Computed values

- Sn$_2$Mg$_2$GeO$_8$ [C2/m]: MACE-MPA-0 (machine-learned potential) bulk modulus 93 GPa
- wurtzite gallium(III) antimonide: AM05 bulk modulus 50 GPa; vs observed: GaSb (F-43m): bulk modulus = 57 GPa
- Cd$_2$Pt [Fm$\bar{3}$m]: GGA-PBE bulk modulus 87 GPa
- Al$_3$GaInAs$_5$ [R3m]: PET-MAD-S 1.6 (machine-learned potential) bulk modulus 64 GPa
- β-anhydrous magnesium chloride [P$\bar{3}$m1]: PBEsol+D3 bulk modulus 26 GPa
- FePb2 [P42/mnm]: PET-OMat-S (machine-learned potential) bulk modulus 75 GPa
- wurtzite zinc monosulfide: GGA-PBEsol bulk modulus 78 GPa; vs observed: bulk modulus = 76.4 GPa (single crystal)
- BAlNAs [Pmc2$_1$], on the lattice of BAlNP: MACE-MPA-0 (machine-learned potential) bulk modulus 149 GPa